Computed values

Q: What does r2SCAN give for monoclinic Hf₂ZrS₆ (Cm, No. 8) (uniaxial [100] strain of -1%)?
A: The volume per atom is 23 Å³/atom.

Q: What does HSE06 give for trigonal Tl₂AgRhH₆ (P-3m1, No. 164)?
A: The volume per atom is 15 Å³/atom.

When unstrained GaNbO4 (C2) is measured, the volume is 12.59 Å³/atom (diffraction).
Task: estimate the PET-MAD-S 1.6 (machine-learned potential) result for monoclinic GaNbO₄ (gallium orthoniobate) (C2/m, No. 12) (under biaxial strain of +1.5% in the (010) plane).
Answer: volume per atom 13 Å³/atom

In experiments on unstrained TaB (Cmcm), the volume is 11.21 Å³/atom (diffraction).
Q: What does TM give for TaB (Cmcm) (-0.8% biaxial strain in the (001) plane)?
A: The volume per atom is 11 Å³/atom.

Task: estimate the PET-OMAD-S (machine-learned potential) result for monoclinic Ba₂Cu₂STe₂ (C2/m, No. 12).
Answer: volume per atom 27 Å³/atom

Task: estimate the optPBE-vdW result for RuIn3 (P42/mnm) (+2% biaxial strain in the (110) plane).
Answer: volume per atom 24 Å³/atom

Q: What does r2SCAN give for tetragonal Hf₃RhCu₂ (P4/mmm, No. 123)?
A: The volume per atom is 17 Å³/atom.

Q: What does vdW-DF3-opt2 give for tetragonal Ag₃Zn (I4/mmm, No. 139)?
A: The volume per atom is 16 Å³/atom.

Q: What does PBEsol give for tetragonal Ag₂Ni₃Zn (P4/mmm, No. 123)?
A: The volume per atom is 13 Å³/atom.

Q: What does PBEsol give for monoclinic Rb₂TeO₂F₄ (C2/m, No. 12)?
A: The volume per atom is 17 Å³/atom.

Task: estimate the HSE12s+SOC result for orthorhombic RuPtO₄ (Cmmm, No. 65) (6 GPa).
Answer: volume per atom 10 Å³/atom

Q: What does PBEsol give for cubic Ni₃PdIn₈ (Pm-3m, No. 221)?
A: The volume per atom is 20 Å³/atom.

Task: estimate the LDA result for L10 titanium monoaluminide.
Answer: volume per atom 15 Å³/atom

Q: What does HSE06 give for orthorhombic Mo₂Rh (Cmme, No. 67)?
A: The volume per atom is 15 Å³/atom.

As measured, unstrained GaS (P63/mmc) has a volume of 21.57 Å³/atom (diffraction).
Q: What does LDA give for beta-gallium monosulfide (uniaxial [11-20] strain of +3%)?
A: The volume per atom is 21 Å³/atom.

Q: What does r2SCAN give for tetragonal Ca₄BiTeSBr (I-4m2, No. 119)?
A: The volume per atom is 30 Å³/atom.